formula, space group, case, theory, remark, result, measured
orthorhombic TaNbP2 (tantalum niobium phosphide), "Imm2, No. 44", (001) in-plane biaxial strain of -1%, PET-MAD-S 1.6 (machine-learned potential), -, volume 15.7 Å³/atom, -
trigonal Cu2InGaO4 (copper indium gallium oxide), "P-3m1, No. 164", (0001) in-plane biaxial strain of +1.2%, PBE, -, lattice constant a 3.225 Å; lattice constant c 11.57 Å; density 5.985 g/cm³; mean distance to the nearest neighbour 1.924 Å; shortest distance from Ga to its first shell of neighbours 2.089 Å; longest distance from Ga to its first shell of neighbours 2.089 Å, -
rhombohedral Bi2 O2 S1, "R3m, No. 160", -, HSE06@PBE, -, calculated smallest direct gap 2.005 eV, -
2H-CuAlO2, P63/mmc, -4.5% uniaxial strain along [0001], rigid-ion Morse (force field), without LO-TO splitting, highest zone-center phonon 1176 cm-1, "unstrained CuAlO2 (delafossite, R-3m): highest zone-centre phonon 767 cm⁻¹ (powder, Raman spectroscopy)"